DFT results

| crystal | space group | case | expt. | functional | result |
|---|---|---|---|---|---|
| Ni2AlAs | Pmn21 | +1.6% biaxial strain in the (001) plane | - | DFT (PBE) | lattice parameter a 3.567 Å; cell length b 5.480 Å; c lattice constant 5.622 Å; ρ 6.628 g cm⁻³; average nearest-neighbor distance 2.383 Å; shortest Al–neighbor distance in the first coordination shell 2.409 Å |
| TaReTe4 (tantalum rhenium telluride) | P-6m2, no. 187 | at 4 GPa | - | rev-vdW-DF2 | lattice parameter a 3.577 Å; c lattice constant 13.01 Å; ρ 10.11 g cm⁻³; average nearest-neighbor distance 2.731 Å; average of the 6 shortest interatomic distances from the Ta site 2.770 Å |
| α-Mg | - | - | a = 3.2 Å (hcp), density = 1.74 g/cm³ (hex) | DFT (PBEsol) | lattice parameter a 3.175 Å; c lattice constant 5.153 Å; ρ 1.794 g cm⁻³; average nearest-neighbor distance 3.162 Å; shortest Mg–neighbor distance in the first coordination shell 3.162 Å; largest Mg–ligand distance in the first coordination shell 3.175 Å |
| CuSnF6 | R-3 | +2% uniaxial strain along [0001] | unstrained CuSnF6 (R-3): a = 5.13, c = 13.82 Å (diffraction) | DFT (PBEsol) | lattice parameter a 5.118 Å; c lattice constant 14.14 Å; ρ 4.601 g cm⁻³; average nearest-neighbor distance 1.995 Å; shortest Sn–neighbor distance in the first coordination shell 1.993 Å; largest Sn–ligand distance in the first coordination shell 1.993 Å |
| MoPt2-type VPt2 | Immm | - | a = 2.724 Å (X-ray powder diffraction, on the paper's own axes) | DFT (PBEsol) | lattice parameter a 2.709 Å; cell length b 3.781 Å; c lattice constant 8.304 Å; ρ 17.22 g cm⁻³; average nearest-neighbor distance 2.673 Å |
| AgBiPI | R3m, no. 160 | - | - | PBE+D3(BJ) | lattice parameter a 4.081 Å; c lattice constant 21.66 Å; ρ 7.571 g cm⁻³; average nearest-neighbor distance 2.814 Å |
| Mn-Co-Ni compound MnCoNi2 | Pmmm, no. 47 | - | - | DFT (PBEsol) | lattice parameter a 2.461 Å; cell length b 3.505 Å; c lattice constant 4.939 Å; ρ 9.013 g cm⁻³; average nearest-neighbor distance 2.438 Å |
| Ti2MoCu3 | P3m1 | at 15 GPa | - | DFT (PBEsol) | lattice parameter a 2.580 Å; c lattice constant 13.12 Å; ρ 8.390 g cm⁻³; average nearest-neighbor distance 2.545 Å; average of the 12 shortest interatomic distances from the Mo site 2.661 Å |
| In5N2P3 | Imm2, no. 44 | -0.75% uniaxial strain along [100] | - | DFT (PBEsol) | lattice parameter a 3.854 Å; cell length b 19.79 Å; c lattice constant 5.449 Å; ρ 5.554 g cm⁻³; average nearest-neighbor distance 2.309 Å; shortest P–neighbor distance in the first coordination shell 2.488 Å |
| ordered Ge0.25Si0.75 | R3m, no. 160 | at 4 GPa | - | DFT (PBEsol) | lattice parameter a 3.835 Å; c lattice constant 18.77 Å; ρ 3.269 g cm⁻³; average nearest-neighbor distance 2.334 Å; shortest Si–neighbor distance in the first coordination shell 2.320 Å; largest Si–ligand distance in the first coordination shell 2.375 Å |
| CsRbLi4Cl6 (cesium rubidium lithium chloride) | C2/m, no. 12 | -0.5% biaxial strain in the (001) plane | - | DFT (PBE) | lattice parameter a 6.867 Å; cell length b 12.52 Å; c lattice constant 6.905 Å; ρ 2.609 g cm⁻³; average nearest-neighbor distance 2.577 Å; shortest Rb–neighbor distance in the first coordination shell 3.434 Å |
| Li4V3SbO8 | C2/m, no. 12 | - | - | PBE+U | lattice parameter a 10.53 Å; cell length b 6.221 Å; c lattice constant 6.074 Å; interaxial angle β in the conventional cell 123.9 ° |
| GeO2 | C2/c | - | GeO2 (phase not stated): density = 4.25 g/cm³ | DFT (PBE) | lattice parameter a 9.246 Å; cell length b 5.064 Å; c lattice constant 9.250 Å; ρ 3.499 g cm⁻³; average nearest-neighbor distance 1.751 Å; interaxial angle β in the conventional cell 113.5 ° |
| Li-La-Ag compound LiLaAg2 | P4/mmm, no. 123 | -1.6% uniaxial strain along [110] | - | DFT (PBEsol) | lattice parameter a 5.178 Å; c lattice constant 3.324 Å; ρ 6.739 g cm⁻³; average nearest-neighbor distance 3.077 Å; shortest La–neighbor distance in the first coordination shell 3.077 Å; largest La–ligand distance in the first coordination shell 3.709 Å |
| W3Mn20C6 | Fm-3m | - | - | DFT (PBE) | lattice parameter a 10.52 Å |
| Mn4Al13P4 (manganese aluminum phosphide) | F-43m, no. 216 | - | - | DFT (PBE) | lattice parameter a 10.74 Å |